BaCa2Mg [Fm-3m] by DFT-PBEsol (remark: without LO-TO splitting) → top zone-centre optical mode 149 cm-1
AlInPt2Cd4 [P-6m2] by DFT-HSE06 (remark: without LO-TO splitting) → top zone-centre optical mode 245 cm-1
Al3PdRh2Zr3 [P-62m] by SevenNet-l3i5 (machine-learned potential) (remark: without LO-TO splitting) → top zone-centre optical mode 300 cm-1
Zn3CdS4 [Pmm2] by DFT-r2SCAN (remark: without LO-TO splitting) → top zone-centre optical mode 334 cm-1
Fe2SrPAs [I4mm] by PET-OMAD-S (machine-learned potential) (remark: without LO-TO splitting) → top zone-centre optical mode 414 cm-1
TiScMg [P3m1] by DFT-r2SCAN (remark: without LO-TO splitting) → top zone-centre optical mode 251 cm-1
Ge3Si7 [Imm2], under uniaxial strain of +1% in the [010] direction by DFT-r2SCAN (remark: without LO-TO splitting) → top zone-centre optical mode 501 cm-1 [lab value: Ge3Si7 (alloy, Fd-3m): highest zone-centre phonon 499 cm⁻¹ (film, Raman)]
Ga2In2S5Se [C2], uniaxially strained by -4.5% along [100], zero transverse strain by MACE-MPA-0 (machine-learned potential) (remark: without LO-TO splitting) → top zone-centre optical mode 349 cm-1
Ge2Si3 [Cm] by DFT-r2SCAN (remark: without LO-TO splitting) → top zone-centre optical mode 497 cm-1
Hf3Si5 [P-62m] by DFT-HSE06 (remark: without LO-TO splitting) → top zone-centre optical mode 433 cm-1
AlAsSiSe [P3m1], uniaxially strained by +2% along [11-20], zero transverse strain by r²SCAN+D3(BJ) (remark: without LO-TO splitting) → top zone-centre optical mode 499 cm-1
Hf2TaIn [P4/mmm] by PET-OMat-S (machine-learned potential) (remark: without LO-TO splitting) → top zone-centre optical mode 156 cm-1
NbAg3S4 [P-43m] by DFT-r2SCAN (remark: without LO-TO splitting) → top zone-centre optical mode 389 cm-1
Ta3Mo4 [R3m] by DFT-PBEsol (remark: without LO-TO splitting) → top zone-centre optical mode 237 cm-1
Mo2Ti [Fd-3m] by SevenNet-l3i5 (machine-learned potential) (remark: without LO-TO splitting) → top zone-centre optical mode 266 cm-1
tungstenite (tungsten(IV) sulfide) [P6_3/mmc], shear strain of +2.25% between the [0001] and [1-100] directions by HSE06+D3 (remark: without LO-TO splitting) → top zone-centre optical mode 460 cm-1 [lab value: unstrained WS2 (P63/mmc): highest zone-centre phonon 438.3 cm⁻¹ (powder, 300 K, infrared reflectance)]
bismuth oxyselenide [I4/mmm] by DFT-HSE06 (remark: without LO-TO splitting) → top zone-centre optical mode 438 cm-1
GaInZn4O7 [P6_3/mmc] by DFT-r2SCAN (remark: without LO-TO splitting) → top zone-centre optical mode 639 cm-1
Bi2Hg2RbCs [P4mm] by DFT-r2SCAN (remark: without LO-TO splitting) → top zone-centre optical mode 84 cm-1
ZnCuPt2 [Pmmm] by DFT-PBEsol (remark: without LO-TO splitting) → top zone-centre optical mode 227 cm-1
TaZrSi2 [P2_1/m] by DFT-HSE06 (remark: without LO-TO splitting) → top zone-centre optical mode 431 cm-1
Sn6SiO8 [F-43m], at p = 7.5 GPa by DFT-PBEsol (remark: without LO-TO splitting) → top zone-centre optical mode 906 cm-1
SnCdNa2Cl6 [R3] by DFT-PBEsol (remark: without LO-TO splitting) → top zone-centre optical mode 243 cm-1
Zn3MgS3Se [R3m] by DFT-PBEsol (remark: without LO-TO splitting) → top zone-centre optical mode 376 cm-1